Simulation summary

WMo (Cmmm) was studied in PBE+rVV10L, where its density of states within about 0.4 eV of the Fermi level equals 0.570 states/eV per atom. ordered HfS0.4Se1.6 (P-3m1) (+3% equibiaxial strain in (0001), other strain components zero) was studied in GGA-PBE, where its calculated band gap equals 0.65 eV. Experimentally, unstrained HfS0.4Se1.6 (alloy, CdI2-type layered hexagonal, P-3m1) has a band gap of 1.35 eV (300 K, optical absorption). Within GGA-PBE, Os3NiSb3As5 (Pm) (-2% biaxial strain in the (001) plane) is found to have a longest distance from As to its first shell of neighbours of 2.655 Å and a strain normal to the (001) plane of 0.982 %. Within GW (G0W0 from PBE), ordered GaP0.5As0.5 (P3m1) is found to have a calculated smallest direct gap of 1.321 eV. In experiments on GaP0.5As0.5 (alloy, F-43m), the smallest direct gap is 2.04 eV (polycrystal, 1e+17 carriers per cm³, 300 K, electroreflectance). Within LDA, MoNbSe4 (P-6m2) (remark: doubtful: it includes the strain energy of another functional's geometry) is found to have a formation energy of -0.80 eV per atom. Within LDA (VWN), ReSSe (P-3m1) is found to have a density of states within about 0.2 eV of the Fermi level of 0.629 states/eV per atom. Within AM05, BaSrO2 (R-3m) (-3.6% biaxial strain in the (11-20) plane) is found to have an energy relative to the unstrained cell of 25.88 meV/atom and a mean in-plane stress, positive in tension of -6.289 GPa. Within GGA-PBE, anti-NiAs-type NNb is found to have a volume of 10.7 Å³ per atom. Experiment gives it a volume of 10.55 Å³/atom (diffraction). Within PET-OMat-S+D3(BJ) (machine-learned potential), GaIn3Se3Te (P3m1) is found to have a volume of 29.4 Å³ per atom. Within GGA-PBEsol, SnMgSe2 (P4mm) (at 4 GPa) (remark: doubtful) is found to have a density of states within about 0.4 eV of the Fermi level of 0.175 states/eV per atom. Within GGA-PBE, Fe2CoPt (Amm2) (+3% uniaxial strain along [001]) is found to have a net magnetic moment of 1.91 μB per atom. Ge2SiZr (P3m1) was studied in GGA-PBE, where its density equals 4.317 g/cm³, its mean distance to the nearest neighbour equals 2.491 Å, its lattice constant a equals 4.035 Å, its lattice constant c equals 7.217 Å and its mean distance from the Zr site to its 4 nearest neighbours equals 2.664 Å.